DFT results

Bi3 Sb1 Te6 in R3m, biaxial ε∥ = -1%, (0001) plane
functional: LDA
volume: 32.4 Å³/atom

Co1 Ge4 Ni2 Ti1 in Pm, biaxial ε∥ = +1%, (100) plane
functional: PBE
volume: 14.9 Å³/atom

NaCuS in P4/nmm, +2% biaxial strain in the (001) plane
functional: PBEsol
computed smallest direct gap: 0.300 eV

Br3 Cs2 Ge2 I3 in Cm, biaxial ε∥ = -3.6%, (001) plane
functional: PBEsol
remark: doubtful
energy relative to the unstrained cell: 14.37 meV/atom

Eu2STe in P4/mmm, +2% uniaxial strain along [001], other dimensions held
functional: PBE
mean Fermi velocity: 1.260 10⁵ m/s
largest spin moment on one atom: 6.609 μB
energy relative to the unstrained cell: 3.124 meV/atom
uniaxial stress, positive in tension: 1.885 GPa

TiSe2 (titanium diselenide), 2D sheet
functional: WC
work function: 5.42 eV

MgZr2As3Cl in P4/mmm
functional: RPBE
density of states within about 0.2 eV of the Fermi level: 0.309 states/eV per atom

Mg1 O3 Zn2 in Imm2, biaxial ε∥ = +2%, (001) plane
functional: HSE06@PBE
computed band gap: 3.11 eV
lab value: Mg1 O3 Zn2 (alloy, P63mc): band gap = 3.99 eV (film, optical transmission)

MnTe (manganese telluride) in P6_3/mmc, -2% uniaxial strain parallel to [11-20]
functional: HSEsol
remark: not the ground state
computed band gap: 0.00 eV
lab value: MnTe (P63/mmc): band gap = 1.3 eV (roughly, an indirect gap, at liquid-helium temperature, on a bulk sample)

Ba1 O6 Ru2 Sr1 in P4/mmm, biaxial ε∥ = -1.5%, (001) plane
functional: PBEsol
magnetic moment: 0.30 μB/atom

wurtzite InN in P63mc, at 3 GPa
functional: PET-OMAD-S (machine-learned potential)
volume: 15.2 Å³/atom
lab value: InN (P63mc) at ambient pressure: volume = 15.39 Å³/atom (diffraction)

Ge3Si3N8 in C2
functional: MACE-MPA-0 (machine-learned potential)
lowest optical phonon at the zone centre (negative if imaginary): 173.6 cm⁻¹

Ge2Sn in P3m1
functional: GFN1-xTB (tight binding)
volume: 26.9 Å³/atom

Mn1 Nb1 S4 in Amm2, biaxial ε∥ = +0.8%, (100) plane
functional: PBE
magnetic moment: 0.00 μB/atom

BaPd2PAs in P4mm
functional: SevenNet-l3i5 (machine-learned potential)
lowest optical phonon at the zone centre (negative if imaginary): 66.04 cm⁻¹

Ga4TeSe3 in P3m1, -1.2% uniaxial strain along [11-20]
functional: SevenNet-l3i5+D3(BJ) (machine-learned potential)
remark: without LO-TO splitting
highest zone-center phonon: 275 cm-1

Al1 B1 N2 in P-4m2, [100]–[001] shear strain: +1.2%
functional: HSE06
computed band gap: 4.40 eV

C6 Si5 Sn1 in P31m
functional: GFN1-xTB (tight binding)
hole mass (harmonic mean over directions): 1.059 m_e

Co3 Pt1 S2 Si1 in R-3m
functional: MACE-MPA-0 (machine-learned potential)
remark: without LO-TO splitting
highest zone-center phonon: 337 cm-1

wurtzite BeO in P63mc, +2.4% biaxial strain in the (10-10) plane
functional: PBE+D3
lowest optical phonon at the zone centre (negative if imaginary): 318.6 cm⁻¹

YTi2S4I in P4/mmm
functional: SevenNet-l3i5 (machine-learned potential)
formation energy: -1.35 eV/atom

Ge1 O8 Si2 Ti1 in Immm, biaxial ε∥ = -1%, (100) plane
functional: rSCAN
volume: 8.7 Å³/atom

C54 TiSi2 in Fddd, at 5 GPa
functional: PBE
volume: 13.7 Å³/atom
lab value: TiSi2 (Fddd) at ambient pressure: volume = 14.14 Å³/atom (diffraction)

Al2 Fe1 La1 O6 in I-42m
functional: CHGNet 0.3.0 (machine-learned potential)
remark: not the ground state; without LO-TO splitting
highest zone-center phonon: 728 cm-1

CrSeTe in P3m1, +2.25% shear strain between [0001] and [11-20]
functional: optB88-vdW
density of states within about 0.2 eV of the Fermi level: 0.531 states/eV per atom
mean Fermi velocity: 4.352 10⁵ m/s
spin polarisation near the Fermi level: 48.51 %
largest spin moment on one atom: 2.896 μB
energy relative to the unstrained cell: 0.510 meV/atom
shear stress: 0.293 GPa

cubic double perovskite Sr2CdWO6 in Fm-3m
functional: r²SCAN
volume: 13.9 Å³/atom

InGa3Sb3As in Amm2
functional: MACE-MPA-0 (machine-learned potential)
remark: without LO-TO splitting
highest zone-center phonon: 206 cm-1

Cd1 Te4 Zn3 in P-43m
functional: PBEsol
volume: 29.4 Å³/atom

Hf2SSe2Te in P3m1, P3m1 order with 40% unlike pairs
functional: PBE
remark: doubtful: it includes the strain energy of another functional's geometry
energy relative to the P3m1 order with 20% unlike pairs: 0.568 meV/atom

Au1 Co2 Cu1 Sn2 in P-3m1
functional: PET-OMat-S (machine-learned potential)
lowest optical phonon at the zone centre (negative if imaginary): 67.85 cm⁻¹

Ge2 Ni3 Pd1 Si2 in Pm
functional: LDA
density of states within about 0.2 eV of the Fermi level: 0.278 states/eV per atom

CaCdAsI in Pmm2, +3% uniaxial strain along [001]
functional: PBEsol
volume: 37.5 Å³/atom